PBE run on mercury zinc sulfide (HgZnS₂) [R3m], neutral point defect S_Hg, 28 atoms per supercell finished: calculated largest gap near E_F = 0.433 eV, calculated energy of the lowest unoccupied state relative to the highest occupied state = 0.433 eV
PBE0 run on indium telluride (InTe) [P6₃/mmc], with -1.2% equibiaxial strain applied parallel to (0001) finished: calculated largest gap near E_F = 1.615 eV, calculated energy of the lowest unoccupied state relative to the highest occupied state = 1.615 eV [expt.: InTe (P63/mmc): band gap = 1.8 eV (film, 2 layers, scanning tunnelling spectroscopy)]